DFT results

MnZnTe₂ (R3m, #160) was studied in MACE-MPA-0 (machine-learned potential) (remark: not the ground state), where its atomic volume equals 31 Å^3/atom.
Within rVV10, SnPbO₂ (Cm, #8) is found to have a formation energy of -1.3 eV atom⁻¹.
Within PBE, HfO2 (C2/m) (on the lattice of TiO2) is found to have an average nearest-neighbor distance ⟨dNN⟩ of 1.912 Å and a Hf-site bond distance averaged over the first neighbor shell of 1.985 Å.
Within PBE, YAlN₂ (P4/mmm, #123) (remark: without LO-TO splitting) is found to have a highest optical phonon frequency at Γ of 593 cm⁻¹.
TiGe (F4̄3m, #216) was studied in PBEsol0, where its theoretical energy gap equals 1.2 eV.
Sc₂AlRuO₆ (R3, #146) was studied in PBE, where its formation energy equals -2.6 eV atom⁻¹.
TiBr₄ (C2/c, #15) (-1.2% biaxial strain in the (001) plane) was studied in r²SCAN+D3(BJ), where its unit-cell edge length a equals 12.13 Å, its lattice parameter b equals 7.449 Å, its cell parameter along the c axis equals 6.349 Å, its crystal density equals 4.255 g/cc, its average nearest-neighbor distance ⟨dNN⟩ equals 2.414 Å and its smallest first-neighbour distance of titanium equals 2.342 Å. Experimentally, unstrained TiBr4 (β, Pa-3) has a density of 3.37 g/cm³ (298 K).
Within PBE+U, RbCuVO₄ (P31c, #159) is found to have a largest local magnetic moment (spin contribution) of 0.580 μ_B.
Within LDA, Sn (Pm3̄m, #221) is found to have a bulk modulus B of 57 GPa. When Sn (β, I41/amd) is measured, the bulk modulus is 58.2 GPa (293 K).
Within PET-MAD-S 1.6 (machine-learned potential), CrSi₂ (P6₄22, #181) (+2.4% uniaxial strain along [0001], other dimensions held) is found to have a lowest Γ-point phonon frequency excluding acoustic modes (imaginary reported as negative) of 208.1 cm⁻¹.
hexagonal-diamond Ge (P63/mmc) (-1.5% uniaxial strain along [11-20]) was studied in r2SCAN, where its lowest Γ-point phonon frequency excluding acoustic modes (imaginary reported as negative) equals 55.43 cm⁻¹.
Within SCAN, Zr₃MoSi₄ (Pm, #6) (on the lattice of Ti3MoSi4) is found to have a density of states N(E) averaged over approximately EF ± 0.2 eV of 0.441 states/eV per atom.
Within PBEsol, SnSi₅ (P3m1, #156) (+3.6% shear strain between [0001] and [11-20]) is found to have a lowest Γ-point phonon frequency excluding acoustic modes (imaginary reported as negative) of 63.64 cm⁻¹.
InVTe3 (P3m1) (-2% biaxial strain in the (0001) plane) was studied in LDA, where its density of states N(E) averaged over approximately EF ± 0.2 eV equals 0.686 states/eV per atom, its spin polarization near EF equals 90.10 % and its largest local magnetic moment (spin contribution) equals 2.434 μ_B.
rocksalt GaAs was studied in PW91, where its bulk modulus B equals 73 GPa. Measurements on GaAs (zincblende, F-43m) find a bulk modulus of 75.5 GPa (300 K).
Al3B5N8 (C2) (+3% biaxial strain in the (100) plane) was studied in HSE06@PBE, where its theoretical energy gap equals 4.2 eV.
Within PBEsol, fluorite-type Si₂Ni is found to have a density of states N(E) averaged over approximately EF ± 0.2 eV of 0.298 states/eV per atom, a ⟨vF⟩ of 6.649 10⁵ m/s, an unscreened plasma energy averaged over polarisation directions of 5.553 eV and an orientation-averaged ρλ product of 12.82 10⁻¹⁶ Ω m². When it is measured, the plasma energy is 4.6 eV.
Within BLYP, MgCd2ZnS4 (P3m1) is found to have a directionally averaged hole effective mass (harmonic mean) of 0.493 mₑ.
Within PBE, Sm₄Fe₃B₅ (C2/m, #12) is found to have an atomic volume of 17 Å^3/atom.
Within r2SCAN, YSc₄InN₆ (Cm, #8) (+2% biaxial strain in the (100) plane) is found to have a maximum distance from N to its first-shell neighbors of 2.444 Å and a relative change in the (100) interplanar spacing of -1.339 %.
Within GW (G0W0@PBE), cubic SrZrO3 (Pm-3m) is found to have a theoretical energy gap of 4.9 eV.
Within HSE06, ordered Ga₀.₅Al₀.₅N (Pmc2₁, #26) is found to have a theoretical lowest direct bandgap of 4.382 eV.
Within MACE-MPA-0+D3(BJ) (machine-learned potential), GeSi2O6 (C222) (-1.5% biaxial strain in the (001) plane) is found to have an atomic volume of 14 Å^3/atom.
Within HSE06@PBE, alpha-KHF₂ (-1.5% uniaxial strain along [100]) is found to have a theoretical energy gap of 9.1 eV.
In₄Al₂As₃Sb₃ (C2, #5) was studied in MACE-MPA-0 (machine-learned potential) (remark: without LO-TO splitting), where its highest optical phonon frequency at Γ equals 315 cm⁻¹.
Sc₃Co₁₃B₂ (P6/mmm, #191) was studied in PBE, where its largest local magnetic moment (spin contribution) equals 1.610 μ_B.
Within PET-OMat-S (machine-learned potential), L12 ScIr3 (Pm-3m) (remark: without LO-TO splitting) is found to have a highest optical phonon frequency at Γ of 249 cm⁻¹.
Within MACE-MPA-0 (machine-learned potential), Hf₂TiNb₂N₅ (Immm, #71) (+2.25% biaxial strain in the (010) plane, other dimensions held) is found to have an E_strain of 18.64 meV atom⁻¹ and a mean in-plane normal stress in the tension-positive convention of 11.51 GPa.
Within PET-MAD-S 1.6 (machine-learned potential), PbSiC₂ (I4̄2d, #122) is found to have an atomic volume of 14 Å^3/atom.
Within PBE+D3(BJ), LiBe₂BO₃F₂ (R32, #155) (remark: doubtful) is found to have a directionally averaged hole effective mass (harmonic mean) of 2.364 mₑ.
Within PBE, ordered Ga₀.₂₅Al₀.₇₅N (Pmm2, #25) is found to have a theoretical lowest direct bandgap of 2.375 eV. In the lab, Ga0.25Al0.75N (alloy, wurtzite, P63mc) shows a band gap of 5.25 eV (film, 300 K, deep-UV photoluminescence).
Within optB88-vdW, Sn₂CGe (R3m, #160) (+1% uniaxial strain along [1-100]) is found to have a density of states N(E) averaged over approximately EF ± 0.2 eV of 0.184 states/eV per atom and a ⟨vF⟩ of 4.369 10⁵ m/s.